DFT results

When Zn₂HgMg₂Se₅ (I4̄m2, no. 119) (at p = 1.5 GPa) is calculated with HISS+SOC, the calculated E_gap is 2.24 eV.
We ran GAM on RuPdSrGe₂ (I4̄m2, no. 119) (using the SrNiRuGe₂ cell parameters) and found that its calculated E_gap is 0.00 eV.
We ran vdW-DF3-opt1 on Zr₂Cu₄Se₃S₃ (Cm, no. 8) (-1.5% biaxial strain parallel to (001)) and found that its calculated E_gap is 0.33 eV.
We ran DFT-LDA on AlGaN2 (Pmc21) and found that its calculated E_gap is 3.15 eV.
We ran HSEsol on Hf3STe4Se (P1) and found that its calculated E_gap is 0.34 eV.
When Pb4S3Se (I4/mmm) is calculated with DFT (r2SCAN), the calculated E_gap is 0.60 eV.
When CaBaF₄ (Cmc2₁, no. 36) is calculated with DD-PBE0+SOC, the calculated E_gap is 11.53 eV.
We ran WC on Au₂S (aurous sulfide) (Pn3̄m, no. 224) (under uniaxial strain of +0.8% in the [111] direction) (remark: doubtful: the result may owe much to the strain of another method's geometry) and found that its calculated E_gap is 1.80 eV.
When NbO (niobium(II) oxide) (Pm3̄m, no. 221) (at p = 2.5 GPa) is calculated with BEEF-vdW, the calculated E_gap is 0.00 eV. As measured, NbO (NaCl type, Pm-3m) at ambient pressure has a band gap of 0 eV (a metal, no gap).
We ran revTPSS on Be (beryllium) (P6₃/mmc, no. 194) (under +5.4% shear between [0001] and [112̄0]) and found that its calculated E_gap is 0.00 eV. Experiment gives unstrained Be (P63/mmc) a band gap of 0 eV (a metal, no gap).
We ran hybrid DFT (HSE06) on ZnSrOTe (P6₃mc, no. 186) and found that its calculated E_gap is 2.91 eV.
We ran DFT (r2SCAN) on Al₂Ga₂N₃Sb (Cmm2, no. 35) and found that its calculated E_gap is 0.00 eV.
We ran GW (G₀W₀@HSE06) on Al₂HgTe₄ (P4̄2m, no. 111) and found that its calculated E_gap is 1.81 eV.
When LiNiRhSc (F4̄3m, no. 216) is calculated with hybrid DFT (HSE06), the calculated E_gap is 0.00 eV.
We ran r2SCAN+rVV10 on Ni₂LaZnAs₂ (P3̄m1, no. 164) and found that its calculated E_gap is 0.00 eV.
When VWC (P3̄m1, no. 164) is calculated with DFT (r2SCAN), the calculated E_gap is 0.00 eV.
We ran DFT (PBEsol) on SrScPt2Zn (F222) and found that its calculated E_gap is 0.00 eV.
When ZnNiZr₂ (P4/mmm, no. 123) is calculated with HSE12s, the calculated E_gap is 0.00 eV.
When K₂Cs₂OIBr (I4mm, no. 107) is calculated with DFT (PBEsol), the calculated E_gap is 1.53 eV.
We ran hybrid DFT (HSE06) on HfPb₂GeN₄ (Cm, no. 8) and found that its calculated E_gap is 2.59 eV.
We ran rev-vdW-DF2 on InYAgNaI₆ (R3, no. 146) (-1% biaxial strain parallel to (0001)) and found that its calculated E_gap is 2.33 eV.
We ran DFT-LDA on TaBa₂ScO₆ (Amm2, no. 38) (using the ScPb₂TaO₆ cell parameters) and found that its calculated E_gap is 1.51 eV. As measured, unstrained TaBa2ScO6 (Fm-3m) has a band gap of 4.66 eV (powder, diffuse reflectance).
When NbTiSr₂O₆ (I4/m, no. 87) (under uniaxial strain of +3% in the [110] direction) is calculated with BLYP, the calculated E_gap is 0.00 eV.
When AgPd (Fd3̄m, no. 227) is calculated with DFT (r2SCAN), the calculated E_gap is 0.00 eV.